Calculated properties

monoclinic SnGeSb₄Te₈ (space group C2/m) by rev-vdW-DF2 => length of lattice vector a 27.52 angstrom, lattice parameter b 4.329 angstrom, lattice parameter c 7.518 angstrom, density 6.327 g/cm3, mean nearest-neighbour distance 3.031 angstrom, conventional-cell β 95.38 °
trigonal InBPAs (space group P3m1) by DFT (PBEsol) => length of lattice vector a 3.709 angstrom, lattice parameter c 6.387 angstrom, density 5.052 g/cm3, mean nearest-neighbour distance 2.147 angstrom, shortest nearest-neighbor distance 1.953 angstrom
trigonal Zn₂MgO₃ (space group P3m1) by DFT (PBEsol) => length of lattice vector a 3.227 angstrom, lattice parameter c 7.858 angstrom, density 4.760 g/cm3, mean nearest-neighbour distance 1.968 angstrom, shortest nearest-neighbor distance 1.962 angstrom
tetragonal ZnO (space group P4₂/mnm) by DFT (PBE) => length of lattice vector a 5.623 angstrom, lattice parameter c 3.287 angstrom
MnPSe₃, 2D form by DFT (PBEsol) => length of lattice vector a 6.228 angstrom, mean nearest-neighbour distance 2.301 angstrom, thickness excluding van der Waals radii 3.324 angstrom, average distance between each Se atom and its closest neighbour 2.218 angstrom
corundum-type In₂S₃ by DFT-LDA => length of lattice vector a 6.510 angstrom, lattice parameter c 17.42 angstrom, density 5.078 g/cm3, mean nearest-neighbour distance 2.531 angstrom, shortest nearest-neighbor distance 2.531 angstrom [lab value: a = 6.561, c = 17.57 Å (diffraction); In2S3 (β, I41/amd): density 4.63 g/cm³ (300 K)]
monoclinic Zr₃S₄Se₂ (space group C2/m) by PBE+D3(BJ) => length of lattice vector a 19.04 angstrom, lattice parameter b 3.671 angstrom, lattice parameter c 5.854 angstrom, density 4.544 g/cm3, mean nearest-neighbour distance 2.576 angstrom, conventional-cell β 90.19 °
tetragonal InCuAu₂ (space group P4/mmm), (001) biaxial strain, ε∥ = +1% by DFT (PBE) => length of lattice vector a 4.262 angstrom, lattice parameter c 3.875 angstrom
tetragonal AuSrSi₃ (space group I4mm), point defect Zn(Au), 1/5 substitution by DFT (r2SCAN) => length of lattice vector a 4.433 angstrom, lattice parameter c 9.863 angstrom, average distance from the dopant site to its 5 nearest neighbors 2.525 angstrom, change in cell volume per atom -0.257 %
monoclinic HgZn₂Mg₃O₆ (space group C2), point defect Cl(O) (site 2 of 3), 1/18 substitution by DFT (PBEsol) => length of lattice vector a 10.42 angstrom, lattice parameter b 4.747 angstrom, lattice parameter c 6.624 angstrom, average distance from the dopant site to its 3 nearest neighbors 2.416 angstrom, change in cell volume per atom 3.595 %
monoclinic ZrSe₂ (space group P2₁/c), point defect Ta(Zr), Ta doping level: 25% by DFT (r2SCAN) => length of lattice vector a 6.374 angstrom, lattice parameter b 6.691 angstrom, lattice parameter c 6.580 angstrom, average distance from the dopant site to its 7 nearest neighbors 2.671 angstrom, change in cell volume per atom -3.110 %
trigonal Sn₂HfS₅Se (space group P3m1), point defect Sb(S) (site 1 of 5), Sb doping level: 5% by PBE+D3(BJ) => length of lattice vector a 3.686 angstrom, lattice parameter c 17.45 angstrom, average distance from the dopant site to its 3 nearest neighbors 2.925 angstrom, change in cell volume per atom 0.500 %
orthorhombic MoHfO₅ (space group Pmn2₁) by DFT (PBEsol) => length of lattice vector a 3.829 angstrom, lattice parameter b 3.931 angstrom, lattice parameter c 13.15 angstrom, density 5.947 g/cm3, mean nearest-neighbour distance 1.878 angstrom, shortest nearest-neighbor distance 1.725 angstrom
trigonal ZnMgO₂ (space group P3m1), point defect Fe(Zn), 1/9 substitution by DFT (PBEsol) => length of lattice vector a 3.271 angstrom, lattice parameter c 5.131 angstrom, average distance from the dopant site to its 4 nearest neighbors 1.972 angstrom, change in cell volume per atom 0.276 %
trigonal Hf₃CN₂ (space group P3̄m1), point defect Zr(Hf) (next to 6 N), biaxially strained by +0.8% in the (0001) plane ({111} in cubic notation), 8.33% replaced by zirconium by DFT (PBE) => length of lattice vector a 3.274 angstrom, lattice parameter c 7.893 angstrom, average distance from the dopant site to its 6 nearest neighbors 2.308 angstrom, change in cell volume per atom 0.133 %
monoclinic In₅P₃Sb₂ (space group Cm), point defect S(P) (site 1 of 2), 1/9 substitution by DFT (r2SCAN) => length of lattice vector a 7.524 angstrom, lattice parameter b 21.90 angstrom, lattice parameter c 4.395 angstrom, average distance from the dopant site to its 4 nearest neighbors 2.672 angstrom, change in cell volume per atom 1.079 %
monoclinic AlScY₂N₄ (space group P2/m) by DFT (PBEsol) => length of lattice vector a 5.619 angstrom, lattice parameter b 3.241 angstrom, lattice parameter c 5.659 angstrom
CoP3 (space group Im-3), Ir substituting for Co, 1 in 8 by DFT (PBE) => length of lattice vector a 7.770 angstrom, average distance from the dopant site to its 6 nearest neighbors 2.330 angstrom, change in cell volume per atom 2.031 %
cubic Be₄Se₃S (space group P4̄3m) by DFT (r2SCAN) => length of lattice vector a 5.089 angstrom
cubic TiSrO₃ (space group Pm3̄m), Ti-site vanadium, V doping level: 25% by DFT (PBEsol) => length of lattice vector a 3.874 angstrom, average distance from the dopant site to its 6 nearest neighbors 1.905 angstrom, change in cell volume per atom -1.464 %
trigonal Hf₃SSe₅ (space group P3m1), point defect Br(Se) (site 1 of 5), 1/20 substitution by r2SCAN+D3(BJ) => length of lattice vector a 3.726 angstrom, lattice parameter c 18.51 angstrom, average distance from the dopant site to its 3 nearest neighbors 2.785 angstrom, change in cell volume per atom -0.206 %
ZrTiSi2 (space group P21/m) by DFT (PBEsol) => length of lattice vector a 5.140 angstrom, lattice parameter b 3.696 angstrom, lattice parameter c 6.737 angstrom, density 5.068 g/cm3, mean nearest-neighbour distance 2.529 angstrom, conventional-cell β 91.25 °
rhombohedral SnPbSSe (space group R3m), point defect N(S), N doping level: 14.3% by DFT (PBE) => length of lattice vector a 4.235 angstrom, lattice parameter c 20.99 angstrom, average distance from the dopant site to its 6 nearest neighbors 2.844 angstrom, change in cell volume per atom -1.560 %
CoCu3 (space group R-3m) by DFT (PBEsol) => length of lattice vector a 2.489 angstrom, lattice parameter c 24.78 angstrom, density 9.353 g/cm3, mean nearest-neighbour distance 2.489 angstrom, shortest nearest-neighbor distance 2.489 angstrom
hexagonal WHfN₂ (space group P6̄m2), point defect C(N), 1/18 substitution by DFT (r2SCAN) => length of lattice vector a 2.934 angstrom, lattice parameter c 5.889 angstrom, average distance from the dopant site to its 6 nearest neighbors 2.243 angstrom, change in cell volume per atom 0.174 %
ZnAlGaSe4 (space group I-4) by DFT (r2SCAN) => length of lattice vector a 5.568 angstrom, lattice parameter c 10.94 angstrom
hexagonal VWS₄ (space group P6̄m2), point defect As(S) (next to 3 V), 1/16 substitution by PBE+D3(BJ) => length of lattice vector a 3.151 angstrom, lattice parameter c 11.85 angstrom, average distance from the dopant site to its 3 nearest neighbors 2.503 angstrom, change in cell volume per atom 0.164 %
rhombohedral CdPb₃Se₂Te₂ (space group R3m), point defect Sb(Se) (next to 6 Pb), Sb doping level: 12.5% by DFT (PBEsol) => length of lattice vector a 4.355 angstrom, lattice parameter c 42.64 angstrom, average distance from the dopant site to its 6 nearest neighbors 3.084 angstrom, change in cell volume per atom 0.350 %
rutile SnO2 (space group P42/mnm) by DFT (PBE) => length of lattice vector a 4.820 angstrom, lattice parameter c 3.238 angstrom, density 6.654 g/cm3, mean nearest-neighbour distance 2.087 angstrom, shortest nearest-neighbor distance 2.087 angstrom [lab value: a = 4.736, c = 3.185 Å (rutile), density 6.95 g/cm³ (cassiterite, single crystal)]
trigonal AlInN₂ (space group P3m1), point defect C(N) (next to 3 Al and 1 In), 1/18 substitution by DFT (PBEsol) => length of lattice vector a 3.309 angstrom, lattice parameter c 5.473 angstrom, average distance from the dopant site to its 4 nearest neighbors 2.043 angstrom, change in cell volume per atom 0.557 %
InB5N6 (space group Cm) by rev-vdW-DF2 => length of lattice vector a 4.533 angstrom, lattice parameter b 7.678 angstrom, lattice parameter c 6.485 angstrom, conventional-cell β 109.5 °
trigonal PtSeTe (space group P3m1), point defect Al(Pt), 1/9 substitution by rev-vdW-DF2 => length of lattice vector a 3.917 angstrom, lattice parameter c 5.168 angstrom, average distance from the dopant site to its 6 nearest neighbors 2.649 angstrom, change in cell volume per atom 1.003 %